Task: estimate the r2SCAN+U result for Li3FePtO5 (space group P21/m).
Answer: atomic volume 9.3 Å³ per atom

Q: What does DFT-r2SCAN give for LuZrCo2Si6 (space group No. 63) (spin-restricted)?
A: The E_f is -0.60 eV atom⁻¹.

Q: What does r2SCAN+U give for zinc hexafluorotitanate (space group No. 148)?
A: The atomic volume is 12.9 Å³ per atom.

Q: What does r2SCAN+rVV10 give for Ga3V(OH)12 (space group P1)?
A: The D_calc is 3.85 g/cm3, the energy above the lowest-energy combination of other phases is 26 meV/atom and the cohesive energy is 4.23 eV atom⁻¹.

Q: What does DFT-r2SCAN give for KTl2ScF6 (space group No. 87)?
A: The D_calc is 5.60 g/cm3, the energy above the lowest-energy combination of other phases is -3 meV/atom and the cohesive energy is 4.54 eV atom⁻¹.

Q: What does DFT-r2SCAN give for KAg2F2 (space group No. 166)?
A: The atomic volume is 16.4 Å³ per atom.

Q: What does DFT-r2SCAN give for CrTiS2 (space group No. 194)?
A: The E_f is -1.24 eV atom⁻¹.

Q: What does DFT-r2SCAN give for Gd12Ru2Cu3Ag2 (space group No. 44)?
A: The D_calc is 8.45 g/cm3, the energy above the lowest-energy combination of other phases is 63 meV/atom, the cohesive energy is 4.27 eV atom⁻¹ and the DOS at EF is 0.83 per eV per atom.

Task: estimate the DFT-PBE result for copper monotelluride (space group No. 59) (spin-restricted).
Answer: D_calc 6.22 g/cm3, cohesive energy 3.03 eV atom⁻¹ and DOS at EF 0.36 per eV per atom
As measured, CuTe (Pmmn) has a cohesive energy of 578 kJ/mol (heats of formation). As measured, CuTe (orthorhombic, Pmmn) has a density of 7.09 g/cm³ (298 K).

Q: What does r2SCAN+rVV10 give for TlAg3Te2 (space group No. 12)?
A: The D_calc is 8.24 g/cm3, the energy above the lowest-energy combination of other phases is 3 meV/atom and the cohesive energy is 2.97 eV atom⁻¹.

Q: What does DFT-r2SCAN give for Ba2CeSnO6 (space group No. 12)?
A: The net magnetic moment μ is 0.00 μB/atom.

Task: estimate the DFT-r2SCAN result for Li2PtAs (space group No. 216).
Answer: D_calc 8.62 g/cm3, cohesive energy 3.63 eV atom⁻¹ and DOS at EF 0.328 per eV per atom

Q: What does DFT-r2SCAN give for Ag6GeO4I2 (space group No. 146)?
A: The calculated electronic band gap is 0.85 eV.

Q: What does r2SCAN+U give for MnPd2F6 (space group No. 41)?
A: The ΔE = E(FM) − E(lowest order, noncollinear included) is 71 meV per magnetic atom.

Q: What does DFT-PBE give for FeCoIr (space group No. 107)?
A: The D_calc is 13.62 g/cm3, the energy above the lowest-energy combination of other phases is 84 meV/atom, the cohesive energy is 5.74 eV atom⁻¹ and the DOS at EF is 1.20 per eV per atom.

Task: estimate the DFT-r2SCAN result for Rb2CuFeF6 (space group Fm-3m).
Answer: D_calc 4.67 g/cm3, energy above the lowest-energy combination of other phases 44 meV/atom and cohesive energy 4.09 eV atom⁻¹

Task: estimate the DFT-HSE06 result for CsGdZnTe3 (space group No. 63).
Answer: calculated lowest direct bandgap 1.98 eV and D_calc 5.41 g/cm3
In the lab, CsGdZnTe3 (Cmcm) shows an optical gap of 2.13 eV (at an unstated temperature, by optical absorption, on a single crystal) and a density of 5.679 g/cm³ (orthorhombic, 153 K, calculated from X-ray cell).

Q: What does DFT-r2SCAN give for NaCd2Bi2 (space group No. 164)?
A: The net magnetic moment μ is 0.00 μB/atom.

Task: estimate the DFT-r2SCAN result for Ba2CuReO6 (space group No. 225).
Answer: D_calc 7.56 g/cm3 and cohesive energy 5.50 eV atom⁻¹

Task: estimate the DFT-PBE result for Ta4N5 (space group No. 87).
Answer: net magnetic moment μ 0.00 μB/atom

Q: What does DFT-HSE06 give for Rb2Pb2O3 (space group No. 199)?
A: The calculated lowest direct bandgap is 2.51 eV.

Task: estimate the r2SCAN+rVV10 result for ThMnSbN (space group P4/nmm).
Answer: largest local moment 4.02 Bohr magnetons, volume magnetization μ0M 0.00 T and E(lowest non-FM order) − E(FM) -348 meV per magnetic atom

Q: What does r2SCAN+rVV10 give for RbOH·H2O (space group No. 36)?
A: The atomic volume is 11.4 Å³ per atom.

Task: estimate the r2SCAN+rVV10 result for scheelite-type NaIO4 (space group I41/a).
Answer: D_calc 4.38 g/cm3, energy above the lowest-energy combination of other phases 107 meV/atom and cohesive energy 3.08 eV atom⁻¹
Experiment gives it a density of 4.174 g/cm³ (H0_4, tetragonal).

Task: estimate the DFT-HSE06 result for ZnWN2 (space group No. 194).
Answer: calculated lowest direct bandgap 2.39 eV

Task: estimate the DFT-PBE result for LiH2F3 (space group P3121).
Answer: atomic volume 11.3 Å³ per atom

Task: estimate the HSEsol result for Cu2CdHfTe4 (space group No. 28).
Answer: calculated electronic band gap 2.26 eV

Task: estimate the DFT-PBE result for Zr3PdPt2Sn3 (space group No. 44).
Answer: calculated lowest direct bandgap 0.99 eV

Task: estimate the r2SCAN+U+rVV10 result for K2Mn5Cl12 (space group No. 12) (remark: the magnetic order is undecided).
Answer: largest local moment 4.49 Bohr magnetons, volume magnetization μ0M 0.00 T and E(lowest non-FM order) − E(FM) 0.0 meV per magnetic atom

Task: estimate the r2SCAN+rVV10 result for Na2CuBe3P3 (space group No. 63).
Answer: atomic volume 16.3 Å³ per atom

Task: estimate the r2SCAN+U result for FeCrO2(OH)2 (space group Pm).
Answer: atomic volume 8.1 Å³ per atom

Q: What does PBEsol, harmonic give for CaTiGeO5 (space group No. 15)?
A: The PBEsol frequency of the lowest zone-center optical mode (imaginary given as negative) is -86 cm⁻¹, the PBEsol wavenumber of the highest mode at q = 0 with no LO-TO correction is 860 cm⁻¹, the PBEsol frequency of the softest cell-doubling mode (negative values denote imaginary modes) is -83 cm⁻¹, the most negative imaginary-mode wavenumber calculated with the PBEsol functional (0 if none) is -86 cm⁻¹ and the maximum phonon frequency (PBEsol) is 866 cm⁻¹.